Calculated properties

- IrMn$_{3}$ (P6$_{3}$/mmc): DFT-PBEsol lattice constant a 5.114 Å, lattice constant c 4.006 Å, density 13.07 g/cm³, mean distance to the nearest neighbour 2.444 Å, shortest distance between two atoms 2.412 Å; vs lab value: IrMn3 (L12 (AuCu3 type), Pm-3m): density = 11070 kg/m³
- thortveitite-type Lu$_{2}$Si$_{2}$O$_{7}$: DFT-PBEsol mean distance from Lu to its 6 nearest neighbours 2.220 Å
- SnSiGe2 (P3m1), (11-20) surface, 4.1 Å film, hydrogen-capped: DFT-PBEsol electron affinity 2.94 eV
- Ti$_{3}$HfN$_{2}$ (Amm2), (010)-oriented surface, 13.9 Å slab: DFT-PBE (remark: doubtful: it includes the strain energy of another functional's geometry) surface energy 2.23 J/m2
- AlGaCu$_{2}$O$_{4}$ (P-3m1), (10-10)-oriented surface, 12.6 Å slab: HSE03 calculated band gap 2.10 eV; vs lab value: bulk CuAl0.5Ga0.5O2 (alloy, R-3m): band gap = 2.84 eV (optical absorption)
- RuNiAl2 (P4/mmm), neutral Ru vacancy, 32-atom cell, from the pure elements: DFT-PBEsol formation energy 2.05 eV
- AlInCdO$_{4}$ (R3m), (11-20)-oriented surface, 8.4 Å slab: DFT-PBEsol calculated smallest direct gap 1.121 eV
- ZnO (P42/mnm), (100) surface, 8.3 Å film: PBE0@PBE ionization energy 7.46 eV; vs lab value: ZnO (P63mc): ionisation energy = 7.92 eV
- monoclinic HfO$_{2}$ (P2$_{1}$/c), (001)-oriented surface, 13.1 Å slab: PW91 (remark: doubtful: it includes the strain energy of another functional's geometry) surface energy 1.48 J/m2
- anatase TiO2 (I41/amd), N substituting for O, under +2.4% of biaxial strain in the (001) plane, 1 in 20: DFT-PBE calculated widest gap near the Fermi level 0.858 eV, calculated gap between filled and empty levels 0.730 eV; vs lab value: undoped TiO2 (anatase, I41/amd): band gap = 3.2 eV (bulk value)
- GaTiSb (Fdd2): DFT-PBE lattice constant a 5.354 Å, lattice constant b 9.311 Å, lattice constant c 9.057 Å, density 7.043 g/cm³, mean distance to the nearest neighbour 2.766 Å, shortest distance between two atoms 2.754 Å
- InAl2Ga3N6 (Pm): PET-MAD-S 1.6 (machine-learned potential) shear modulus (Hill average) 105.0 GPa, Young's modulus (Hill average) 265.7 GPa, highest zone-centre vibration of the computed cell 763.9 cm⁻¹, energy of mixing from InGa5N6 and InAl5N6 in the Pm structure -3.961 meV/atom, Poisson's ratio (Hill average) 0.265, Vickers hardness (empirical estimate) 15.86 GPa
- Ti$_{4}$Si$_{3}$Ge (P2/m), neutral Ge-on-Si antisite (Ge$_{Si}$) (site 3 of 3), 32-atom supercell: AM05 density of states within about 0.4 eV of the Fermi level 0.575 states/eV per atom
- GaIn$_{3}$O$_{6}$ (R3): DFT-PBE formation energy -1.60 eV/atom
- L10 AuCu (P4/mmm), (110) surface, 10.1 Å film: DFT-PBEsol (remark: doubtful: it includes the strain energy of another functional's geometry) surface energy 1.46 J/m2
- Co2Si-type Ni$_{2}$Ge, (001)-oriented surface, 10.9 Å slab: DFT-PBE surface energy 1.54 J/m2